Computed values

We ran PET-OMAD-S (machine-learned potential) on an As-for-Sb substitution (As_Sb) in AlSb (1 in 16) and found that its substitution energy is -0.5 eV.

We ran PBEsol on Ca substituting for Y in YGaN2 (space group P-4m2) (1 in 8) (remark: doubtful) and found that its total spin moment m_s of the cell is 0.254 μB and its max. atomic spin moment m_s is 0.019 μB.

When Sc3AlN4 (space group P-43m) is calculated with HSE06, the calculated maximum bandgap in the neighbourhood of the Fermi energy is 3.686 eV and the calculated ε(lowest unoccupied) − ε(highest occupied) is 3.686 eV.

We ran PBEsol on Sn3GeSi8 (space group Cm) and found that its lattice parameter a is 15.00 Å, its cell parameter along the b axis is 4.028 Å and its unit-cell parameter c is 9.678 Å.

When a neutral Gd vacancy (V_Gd) (site 2 of 3) in LaGd3O6 (space group Pm) (30-atom cell) is calculated with PBEsol0 (remark: doubtful), the calculated maximum bandgap in the neighbourhood of the Fermi energy is 3.769 eV, the calculated ε(lowest unoccupied) − ε(highest occupied) is 1.001 eV, the total spin moment m_s of the cell is 53 μB and the max. atomic spin moment m_s is 6.860 μB.

When a Sr2ZrTiO6(100) slab (space group I4/m) (11.4 Å film) is calculated with PBE, the calculated band gap E_g is 3.0 eV.

When B2 AuMg (space group Pm-3m) is calculated with PBEsol, the formation energy per atom is -0.6 eV per atom.

We ran B3LYP on a neutral P-on-S antisite (P_S) (site 2 of 3) in AsPS3 (space group P2_1/c) (40-atom cell) (remark: doubtful) and found that its calculated maximum bandgap in the neighbourhood of the Fermi energy is 1.589 eV.

We ran HSE06@PBE on the (11-20) surface of KLuF4 (space group R-3m) (7.7 Å film) and found that its EA is 1.0 eV.

When a neutral Ge vacancy (V_Ge) (site 2 of 5) in SiGe (space group Imm2) (30-atom cell, Si-rich) is calculated with SevenNet-l3i5 (machine-learned potential), the ΔE_f is 2.0 eV.

We ran LDA on a GaAlAs2(100) slab (space group Pmn2_1) (8.1 Å film) and found that its EA is 3.9 eV.

When Hf2SSeTe2 (space group Cm) is calculated with r2SCAN, the mean density of states in a window of roughly ±0.4 eV centred on E_F is 0.131 states/eV per atom.

We ran PBE on Ti3NbAl2C2 (space group P3m1) and found that its mean density of states in a window of roughly ±0.2 eV centred on E_F is 0.361 states/eV per atom.

When Mg2SiO4 (space group Fd-3m) is calculated with PBE+D3, the atomic volume is 10 A^3/atom. In the lab, it shows a volume of 9.36 Å³/atom (diffraction).

When a neutral Lu vacancy (V_Lu) in Heusler LuAu2In (32-atom cell) is calculated with WC, the mean density of states in a window of roughly ±0.4 eV centred on E_F is 0.403 states/eV per atom.

When a LuF3(11-20) slab (space group P-3m1) (3.9 Å film) is calculated with PBEsol, the E_vac − E_VBM is 9.7 eV.

When a neutral C vacancy (V_C) in a sheet of GeC (32-atom cell) is calculated with PBE (remark: doubtful), the E_vac − E_VBM is 4.4 eV.

When a S-for-P substitution (S_P) (site 2 of 3) in Al4P3Sb (space group P1) (1 in 12) is calculated with PBEsol, the calculated maximum bandgap in the neighbourhood of the Fermi energy is 0.594 eV and the calculated ε(lowest unoccupied) − ε(highest occupied) is 0.000 eV.

We ran r²SCAN+rVV10 on a VNbO4(110) slab (space group I4_1md) (7.0 Å film) and found that its EA is 4.9 eV.

We ran LDA on KInTe2 (space group I4/mcm) and found that its atomic volume is 31 A^3/atom. When KInTe2 (I4/mcm) is measured, the volume is 33.78 Å³/atom (296 K, diffraction).

When a neutral Al-on-Ga antisite (Al_Ga) in ScGaAl2O6 (space group R3) (40-atom cell, from the pure elements) is calculated with PBEsol, the ΔE_f is -2.9 eV.

When AlBP2 (space group P-4m2) is calculated with PBEsol, the VRH shear modulus G is 74.98 GPa, the polycrystalline Young's modulus (Hill) is 184.9 GPa, the polycrystalline Poisson's ratio ν (Hill average) is 0.233, the longitudinal sound speed in the polycrystalline material is 9.033 km s⁻¹, the polycrystalline transverse sound velocity is 5.331 km s⁻¹ and the Debye temperature Θ_D from the average sound velocity is 702.4 K.

We ran PBEsol on LiAgS (space group I4/mmm) and found that its reciprocal of the direction-averaged inverse hole effective mass is 1.329 m_0.

We ran PBEsol on InGa2Al3As4P2 (space group P1) and found that its reciprocal of the direction-averaged inverse hole effective mass is 0.179 m_0 and its enthalpy of mixing ΔH_mix from the P1 end members InGa2Al3As6 and InGa2Al3P6 is 9.059 meV/atom.